DFT results

D022-TiNi<sub>3</sub> | MEAM (force field) | volume: 12.0 Å³ per atom; vs experimental value: TiNi3 (P63/mmc): volume = 11.67 Å³/atom (diffraction)
Mg<sub>2</sub>Fe<sub>3</sub>Ga (space group R-3m) | MS-PBEl | volume: 14.8 Å³ per atom
TiVO3 (space group R3c) | r2SCAN | volume: 10.3 Å³ per atom
Ag₄InGaAl₂S₈ (space group Amm2) | r2SCAN | volume: 21.9 Å³ per atom